In experiments on unstrained FeNbO4 (phase not stated), the optical gap is 2.05 eV (indirect, photoelectrolysis quantum efficiency).
Task: estimate the PBEsol+DMFT result for FeNbO4 [Pnc2] (on the lattice of ScNbO4).
Answer: calculated band gap 2.89 eV

Task: estimate the LDA result for NaRhS₂ [P3̄m1].
Answer: calculated band gap 0.75 eV

Q: What does PBEsol give for Ca₂PdAu [Fm3̄m] (-1% (110) biaxial strain)?
A: The calculated band gap is 0.00 eV.

In the lab, In0.5Ga0.5N (alloy, wurtzite, P63mc) shows a band gap of 1.75 eV (film, 295 K, optical absorption).
Task: estimate the HSE06 result for InGaN₂ [I4̄2d].
Answer: calculated band gap 1.50 eV

Q: What does HSE06 give for TlInS [Cmcm] (-2.4% (001) biaxial strain)?
A: The calculated band gap is 0.00 eV.

Q: What does r²SCAN give for Mg₄SSeTe₂ [P3m1]?
A: The calculated band gap is 2.29 eV.

In experiments on SrAlSi (phase not stated), the band gap is 0 eV (a metal, no gap).
Task: estimate the OFR2 result for SrAlSi [I4₁md].
Answer: calculated band gap 0.00 eV

Q: What does PBEsol0 give for Mg₂BeS₃ [Cc] ([010], [001] shear strain component = +3%)?
A: The calculated band gap is 4.92 eV.